First-principles data

AlCu (P63/mmc) by DFT (PBEsol) => electron-phonon resistivity at 300 K 8.2 uOhm cm [experiment: AlCu (C2/m): resistivity = 8.7 μΩ cm (295 K)]